First-principles data

Compound & Symmetry & experiment & Theory & Remark & Calculated energy gap [eV] \\
\hline
Na2MgBr2Cl2 & Cmmm & - & r2SCAN+rVV10 & - & 5.39 \\
Mn3GaVSe8 & R3m & - & HSE06 hybrid DFT & - & 0.00 \\
SrCoRuO5 & C2/c & - & HSE06 hybrid DFT & - & 1.60 \\
TiGe$_{16}$Si$_{15}$S$_{48}$ & P1, no. 1 & - & r2SCAN+D4 & - & 1.65 \\
Li$_2$ZnSnS$_4$ & Pc, no. 7 & band gap = 2.87 eV (powder, diffuse reflectance) & TASK & - & 3.47 \\
CuC2N3 & Cmcm & - & DD-r2SCANH with spin-orbit coupling & - & 4.13 \\
CTe$_7$S$_{16}$ & R$\bar{3}$m, no. 166 & - & HSE06+D3 & - & 0.00 \\
Sc$_2$GeSe$_4$ & Fd$\bar{3}$m, no. 227 & - & HSE06 hybrid DFT & - & 1.25 \\
lithium strontium orthosilicate & P3$_1$21, no. 152 & - & HSE06 hybrid DFT & - & 6.52 \\
LiSn$_2$Se$_3$ & Immm, no. 71 & - & r2SCAN+rVV10 & - & 0.00 \\
Zn3PI2Br & Pm & - & G0W0 with spin-orbit coupling & - & 3.04 \\
Ca3Zr2O7 & Cmcm & - & DD-r2SCANH with spin-orbit coupling & - & 6.18 \\
K$_3$Sc(PO$_4$)$_2$ & P$\bar{3}$m1, no. 164 & - & DD-r2SCANH & - & 8.46 \\
Sc$_3$InO$_6$ & R$\bar{3}$, no. 148 & - & HSE06 hybrid DFT & - & 5.67 \\
NaZnAs & P4/nmm, no. 129 & - & r2SCAN meta-GGA & - & 0.94 \\
Sc$_6$MoO$_{12}$ & R$\bar{3}$, no. 148 & - & an optimally tuned hybrid with spin-orbit coupling & - & 4.43 \\
Mg$_2$ZrTl & P4/mmm, no. 123 & - & r2SCAN meta-GGA & - & 0.00 \\
La3Cu3In & Cmcm & - & r2SCAN meta-GGA & - & 0.00 \\
WTeO$_6$ & P2$_1$/c, no. 14 & - & DD-RSH-CAM with spin-orbit coupling & - & 4.25 \\
pyrochlore neodymium stannate & - & band gap = 3.5 eV (pyrochlore) & HSE06 hybrid DFT & 4f levels left out & 4.44 \\
KSCN & Pbcm & - & HSE06 hybrid DFT & - & 5.34 \\
Zr$_2$N$_2$S & P6$_3$/mmc, no. 194 & Zr2N2S (P63/mmc): optical gap = 2.9 eV (film, nanostructure, 99 nm, ellipsometry) & HSE06 hybrid DFT & - & 1.43 \\
Ba$_2$SrTi$_2$O$_7$ & I4mm, no. 107 & - & HSE06 hybrid DFT & - & 3.40 \\
KLiO & P4/nmm & - & HSE06 hybrid DFT & - & 5.04 \\